With DFT-HSE06, we obtain for trigonal CuBS₂ (P3m1, No. 156) a calculated VBM–CBM gap of 0.79 eV. In the lab, CuBS2 (I-42d) shows a band gap of 3.61 eV (powder, UV-Vis diffuse reflectance).

With DFT-r2SCAN, we obtain for tetragonal TbPd₄Cd₃ (P4/mmm, No. 123) a formation energy per atom of -0.61 eV atom⁻¹.

Calculations on FeScF6 (R-3) with r2SCAN+U yield a decomposition energy ΔEd (compound minus competing phases) of 8 meV atom⁻¹.

Calculations on L10 CrPt with DFT-r2SCAN yield a formation energy per atom of -0.48 eV atom⁻¹.